Calculated properties

* Lu3V8Ru3Ga [Pm-3m]: GGA-PBE maximum site-projected spin moment 0.000 Bohr magnetons
* NaMnBi [P4/nmm], +1.5% biaxial strain in the (110) plane: r²SCAN harmonic mean of the directional hole effective masses 0.242 m0, maximum site-projected spin moment 4.204 Bohr magnetons, E_strained − E_unstrained 2.302 meV atom⁻¹, ⟨σ∥⟩ (tension positive) 0.724 GPa; vs expt.: unstrained NaMnBi (P4/nmm): ordered moment = 4.5 μB (powder, for Mn, 16 K, neutron diffraction)
* GeSn [Fm-3m]: GFN1-xTB (tight binding) polycrystalline shear modulus in the Voigt-Reuss-Hill approximation 23.66 GPa, polycrystalline Young's modulus (Hill) 65.55 GPa, stiffness matrix element C11 239.8 GPa, stiffness matrix element C12 23.23 GPa, stiffness matrix element C44 1.78 GPa, ν (Hill average) 0.386
* Ag2ClBr [P4/mmm]: HSE06+D3(BJ) calculated minimum vertical band gap 1.523 eV
* TiSi2O6 [C2], +1.5% biaxial strain in the (001) plane: GGA-PBE harmonic mean of the directional hole effective masses 2.977 m0, E_strained − E_unstrained 1.101 meV atom⁻¹, ⟨σ∥⟩ (tension positive) 1.026 GPa
* bismuth disulfide [Pa-3]: r²SCAN+D3(BJ) calculated band gap 0.00 eV; vs expt.: BiS2 (C2/m): optical gap = 1.1 eV (at an unstated temperature, by UV-Vis-NIR spectroscopy)
* BST 50/50 [P4/mmm], -0.5% uniaxial strain along [001]: GGA-PBE cell volume per atom 12.6 Å3/atom
* PdCoSi [Amm2]: PET-OMat-S (machine-learned potential) softest optical mode frequency at q = 0 (negative if unstable) 72.63 cm-1
* Ta3NbN4O4 [Cm]: rSCAN (remark: doubtful) conduction-band effective mass 1.68 m0
* InAlPAs [Pm], +3% uniaxial strain along [010], other dimensions held: GGA-PBEsol calculated minimum vertical band gap 0.818 eV
* LaKO2 [P63/mmc], at 0.5 GPa: GGA-PBEsol volume strain εV -0.707 %
* Sr2InTaO6 [C2/m]: r²SCAN (remark: doubtful: it includes the strain energy of another functional's geometry) ΔE (vs. P4/mmm phase) -94.40 meV atom⁻¹
* ZrHf3Si2Ge2 [Pm]: GGA-PBEsol density of states within about 0.2 eV of the Fermi energy 0.262 states/eV per atom
* PbSn2SSe2 [P-3m1], -1.2% biaxial strain in the (11-20) plane: PET-OMat-S (machine-learned potential) softest optical mode frequency at q = 0 (negative if unstable) -34.30 cm-1
* RhPt [R-3m]: r²SCAN cell volume per atom 14.5 Å3/atom
* Au3Ag4In5 [Cm], -2.25% biaxial strain in the (010) plane: r²SCAN maximum first-shell bond length around gold 3.060 Å, out-of-plane strain normal to (010) 2.406 %
* Co [Fm-3m], +1% uniaxial strain along [111]: WC magnetization M 1.67 μ_B/atom; vs expt.: unstrained Co (fcc, Fm-3m): saturation moment per atom = 1.7 μB (approximate value)
* TaSi4C5 [R3m]: PET-MAD-S 1.6 (machine-learned potential) softest optical mode frequency at q = 0 (negative if unstable) 95.67 cm-1
* CdZnS2 [P-4m2], -1.5% biaxial strain in the (001) plane: HSE calculated minimum vertical band gap 2.125 eV
* HfZrNi2Si4 [Pm], -3% biaxial strain in the (001) plane: LDA calculated band gap 0.00 eV
* Mg4VN4 [P-43m], -2.4% biaxial strain in the (001) plane: GGA-PBEsol mass per unit volume 3.218 g cm⁻³, ⟨dNN⟩ 2.021 Å, d_min(N–first shell) 1.971 Å, maximum first-shell bond length around nitrogen 2.121 Å, out-of-plane strain normal to (001) 1.483 %
* SrPBr [I4mm]: MACE-MPA-0 (machine-learned potential) polycrystalline shear modulus in the Voigt-Reuss-Hill approximation 10.83 GPa, polycrystalline Young's modulus (Hill) 26.55 GPa, stiffness matrix element C11 60.86 GPa, stiffness matrix element C12 22.17 GPa, stiffness matrix element C13 0.37 GPa, stiffness matrix element C33 16.19 GPa
* Cr3NaN [P-4m2]: r²SCAN magnetization M 0.00 μ_B/atom
* lonsdaleite (carbon), at 8 GPa: LCBOP (force field) cell volume per atom 5.6 Å3/atom; vs expt.: C (P63/mmc) at ambient pressure: volume = 5.56 Å³/atom (diffraction)
* Au4BN2Cl [P4/mmm]: PET-OMAD-S (machine-learned potential) cell volume per atom 15.4 Å3/atom
* hcp ruthenium metal [P63/mmc], +1.5% biaxial strain in the (0001) plane: rSCAN density of states within about 0.2 eV of the Fermi energy 0.771 states/eV per atom, Fermi velocity averaged over the Fermi surface 6.938 10⁵ m/s
* AgNiF4 [Cmmm]: SevenNet-0 (machine-learned potential) (remark: without LO-TO splitting) maximum zone-center phonon frequency (no LO-TO splitting) 379 cm-1
* Ge2SeTe, two-dimensional crystal, -1% uniaxial strain in its plane, at right angles to a shortest lattice vector: LDA harmonic mean of the directional hole effective masses 0.167 m0
* LiCuBr2 [P-4m2], +1.5% biaxial strain in the (001) plane, other dimensions held: r²SCAN+D3(BJ) calculated band gap 2.16 eV
* cubic tripotassium antimonide [Fm-3m]: LDA cell volume per atom 34.6 Å3/atom; vs expt.: volume = 38.29 Å³/atom (diffraction)
* quartz-type aluminium arsenate, +0.8% uniaxial strain along [0001]: HSE06@PBE calculated band gap 5.68 eV
* Sb2AlP2As [Cm]: LDA (remark: doubtful: it includes the strain energy of another functional's geometry) formation energy from the elements 0.04 eV per atom